Computed values

Compound  Space group  Case  Theory  Remark  Result  measured
orthorhombic AgNCO  Cmcm  -  vdW-DF  -  calculated largest gap near E_F 2.156 eV; calculated E_LUMO − E_HOMO 2.156 eV  optical gap 4.0 eV (optical)
rhombohedral MgCd3SeTe3  R3m  neutral selenium-on-tellurium antisite defect (site 1 of 3), simulation box of 32 atoms  DFT-HSE06  -  calculated largest gap near E_F 1.536 eV; calculated E_LUMO − E_HOMO 1.536 eV  -
Cs2KIrH6  Fm-3m  -  RS-DDH  -  calculated largest gap near E_F 4.877 eV; calculated E_LUMO − E_HOMO 4.877 eV  -
trigonal Ba3In2WO9  P-3m1  neutral indium-on-barium antisite defect (site 2 of 2), simulation box of 45 atoms  B3LYP  -  calculated largest gap near E_F 1.971 eV; calculated E_LUMO − E_HOMO 1.971 eV; total spin magnetic moment of the cell 1 μB; largest local magnetic moment (spin contribution) 0.211 μB  -
triclinic BaV2P4O14  P-1  tin at the vanadium position, on 1 of 4 sublattice sites  DFT-r2SCAN  -  calculated largest gap near E_F 2.841 eV; calculated E_LUMO − E_HOMO 0.017 eV  -
vysotskite (PdS)  P42/m  Ca substituting for Pd (site 3 of 3), 1 in 16  DFT-r2SCAN  -  calculated largest gap near E_F 0.258 eV; calculated E_LUMO − E_HOMO 0.258 eV  PdS (P42/m): band gap 1.6 eV (approximate, n-type)
triclinic Sn2Pt2SSe7  P1  neutral missing platinum atom (next to 6 Se), simulation box of 36 atoms  GW (G₀W₀@r²SCAN)  -  calculated largest gap near E_F 1.028 eV; calculated E_LUMO − E_HOMO 1.028 eV  -
orthorhombic In2Al3P2As3  Imm2  neutral aluminum-on-phosphorus antisite defect (next to 4 Al), simulation box of 30 atoms  DFT-r2SCAN  -  calculated largest gap near E_F 0.836 eV; calculated E_LUMO − E_HOMO 0.000 eV  -
orthorhombic AuI  Cmcm  sulfur at the iodine position, on 1 of 16 sublattice sites  PBEsol+D3(BJ)  -  calculated largest gap near E_F 1.229 eV; calculated E_LUMO − E_HOMO 0.000 eV  -
triclinic Ga8Se3S5  P1  -  HSE06+D3(BJ)  -  calculated largest gap near E_F 2.138 eV; calculated E_LUMO − E_HOMO 2.138 eV  -
tetragonal CdAs2  I4122  -  DFT (LDA)  -  calculated largest gap near E_F 0.401 eV; calculated E_LUMO − E_HOMO 0.401 eV  band gap 1.0 eV (298 K)
tetragonal AgCuHgGeS4  I-4  -  HISS  -  calculated largest gap near E_F 1.701 eV; calculated E_LUMO − E_HOMO 1.701 eV  -
stannite Cu2ZnGeS4  -  niobium at the zinc position, on 1 of 5 sublattice sites  DFT-r2SCAN  -  calculated largest gap near E_F 0.558 eV; calculated E_LUMO − E_HOMO 0.000 eV  undoped Cu2ZnGeS4 (stannite, I-42m): band gap 2.25 eV (300 K, direct)
triclinic Fe3Al2Si3  P-1  -  DFT-HSE06  -  calculated largest gap near E_F 0.995 eV; calculated E_LUMO − E_HOMO 0.995 eV  band gap 0.18 eV (polycrystal, Arrhenius plot of resistivity)
KNaS  P4/nmm  -  DFT-r2SCAN  -  calculated largest gap near E_F 3.111 eV; calculated E_LUMO − E_HOMO 3.111 eV  -
trigonal W4STe7  P3m1  -  CAM-B3LYP  doubtful  calculated largest gap near E_F 3.169 eV; calculated E_LUMO − E_HOMO 3.169 eV  -
CuAlTe2  I-42d  Nb substituting for Cu, 1 in 8  DD-RSH-CAM  doubtful  calculated largest gap near E_F 0.827 eV; calculated E_LUMO − E_HOMO 0.827 eV  undoped CuAlTe2 (I-42d): band gap 2.06 eV (approximate)
trigonal Al6P2AsSb3  P3m1  tin at the antimony position (site 1 of 3), on 1 of 12 sublattice sites  DFT-HSE06  doubtful  calculated largest gap near E_F 0.435 eV; total spin magnetic moment of the cell 0.000 μB; largest local magnetic moment (spin contribution) 0.000 μB  -
ZrSHBr  -  neutral sulfur-on-bromine antisite defect in a sheet, simulation box of 48 atoms  HISS  doubtful: the k-mesh, or the interpolation on it, may be too coarse  calculated largest gap near E_F 3.214 eV  -
tetragonal Cs2PdH2  I4/mmm  -  DFT-HSE06  -  calculated largest gap near E_F 1.997 eV; calculated E_LUMO − E_HOMO 1.997 eV  -
hexagonal Mg2Mo3O8  P63mc  cadmium at the molybdenum position, on 1 of 6 sublattice sites  DFT-HSE06  doubtful: this method may have relaxed the cell to another structure than the given one  calculated largest gap near E_F 1.684 eV; calculated E_LUMO − E_HOMO 1.684 eV  -
orthorhombic TaVO5  Pnma  -  PBE0  -  calculated largest gap near E_F 4.406 eV; calculated E_LUMO − E_HOMO 4.406 eV  -
tetragonal Ca4BiTe2I  I4/mmm  germanium at the bismuth position, on 1 of 4 sublattice sites  DD-RSH-CAM  doubtful  calculated largest gap near E_F 0.858 eV; calculated E_LUMO − E_HOMO 0.858 eV  -
rhombohedral LaSc3O6  R3  -  HISS  -  calculated largest gap near E_F 6.939 eV; calculated E_LUMO − E_HOMO 6.939 eV  -
SrCaPI  R3m  Cd substituting for Ca, 1 in 7  WC  -  calculated largest gap near E_F 1.597 eV; calculated E_LUMO − E_HOMO 1.597 eV  -
cotunnite-type SnCl2  -  -  DFT (LDA)  -  calculated largest gap near E_F 2.885 eV; calculated E_LUMO − E_HOMO 2.885 eV  band gap 3.9 eV (300 K, diffuse reflectance)
trigonal Sr3Ga3Si2SbO14  P321  -  Hartree-Fock  -  calculated largest gap near E_F 14.23 eV; calculated E_LUMO − E_HOMO 14.23 eV  -
monoclinic Y8Zn4Ge4AsN15  Cm  -  DFT-HSE06  -  calculated largest gap near E_F 1.966 eV; calculated E_LUMO − E_HOMO 1.966 eV  -
rhombohedral LaGaO3  R-3c  erbium at the lanthanum position, on 1 of 6 sublattice sites  DFT-HSE06  doubtful  calculated largest gap near E_F 5.364 eV  undoped LaGaO3 (orthorhombic perovskite, Pnma): band gap 4.4 eV
Sr2PtH4  I4/mmm  -  MS0  -  calculated largest gap near E_F 1.042 eV; calculated E_LUMO − E_HOMO 1.042 eV  -
Ruddlesden–Popper Sr3Ti2O7  -  cadmium at the titanium position, on 1 of 8 sublattice sites  DD-r²SCANH  doubtful  calculated largest gap near E_F 2.281 eV; total spin magnetic moment of the cell 0.500 μB; largest local magnetic moment (spin contribution) 0.598 μB  undoped Sr3Ti2O7 (I4/mmm): band gap 3.22 eV (powder, photoelectrochemical photocurrent spectrum)
tetragonal GaAl3N4  I-42m  -  DFT (LDA)  -  calculated largest gap near E_F 3.335 eV; calculated E_LUMO − E_HOMO 3.335 eV  Al0.75Ga0.25N (alloy, wurtzite, P63mc): band gap 5.25 eV (film, 300 K, deep-UV photoluminescence)